Computed values

When MgZn₃O₄ (Cm, #8) (+2.4% biaxial strain in the (100) plane) is calculated with HSE06@PBE, the calculated VBM–CBM gap is 3.07 eV. Experiment gives MgZn3O4 (alloy, P63mc) a band gap of 3.83 eV (film, optical absorption).
When BaSrHf₂O₆ (P4/mmm, #123) is calculated with revPBE (remark: doubtful: it includes the strain energy of another functional's geometry), the enthalpy of formation is -3.20 eV atom⁻¹.
When PbSn₂O₃ (P4/nmm, #129) (-1.5% uniaxial strain along [001]) is calculated with PBE0@PBE, the calculated smallest valence-to-conduction band gap at the same k-point is 2.721 eV.
When YMnGe₂O₇ (Cmme, #67) is calculated with PBE+U, the cell parameter a is 7.927 angstrom, the lattice constant b is 13.43 angstrom and the lattice parameter c is 4.815 angstrom.
When Rb₂Sn₂Cl₃I₃ (Pmmm, #47) is calculated with LAK (remark: doubtful: it includes the strain energy of another functional's geometry), the enthalpy of formation is -1.34 eV atom⁻¹.
When CdHgSTe (P4/mmm, #123) is calculated with PET-MAD-S 1.6 (machine-learned potential), the enthalpy of formation is -0.27 eV atom⁻¹.
We ran CHGNet 0.3.0 (machine-learned potential) on Li₂SrSnS₄ (I-42m, #121) (+2.4% uniaxial strain along [100]) and found that its V/N is 22.7 Å3/atom. As measured, unstrained Li2SrSnS4 (I-42m) has a volume of 21.94 Å³/atom (296 K, diffraction).
When a 2D sheet of ZrSiCSn (on the lattice of PbSiCSn) is calculated with RPBE, the calculated VBM–CBM gap is 0.00 eV.
We ran PBE on InGaN2 (P3m1) and found that its calculated VBM–CBM gap is 0.37 eV. Experiment gives In0.5Ga0.5N (alloy, wurtzite, P63mc) a band gap of 1.75 eV (film, 295 K, optical absorption).
When gamma-MgH2 (Pbcn) (-1% biaxial strain in the (001) plane) is calculated with SevenNet-l3i5 (machine-learned potential), the strain energy per atom is 0.550 meV/atom and the ⟨σ_∥⟩ (tension positive) is -0.889 GPa.
When WO3 (Pm-3m) (-1% uniaxial strain along [110]) is calculated with PBEsol, the strain energy per atom is 1.042 meV/atom and the stress along the uniaxial loading direction (positive for tension) is -2.306 GPa.
When CaMgNH (I41md) (+0.75% biaxial strain in the (100) plane) is calculated with PET-OMAD-S+D3(BJ) (machine-learned potential), the strain energy per atom is 0.659 meV/atom and the ⟨σ_∥⟩ (tension positive) is 1.107 GPa.
We ran PBE on In₂BAlN₄ (I-42m, #121) and found that its V/N is 11.5 Å3/atom.
We ran MACE-MPA-0 (machine-learned potential) on Zr₄Al₂SbP (Pm, #6) (+3% biaxial strain in the (001) plane) and found that its V/N is 19.9 Å3/atom.
When CdZnTe₂ (P3m1, #156) is calculated with PBE, the calculated smallest valence-to-conduction band gap at the same k-point is 0.658 eV.
We ran LDA on Ti₂Ru₂AsP (P-6, #174) (on the lattice of Hf2Ru2AsP) and found that its mean density of states in a window of roughly ±0.4 eV centred on E_F is 0.734 states/eV per atom.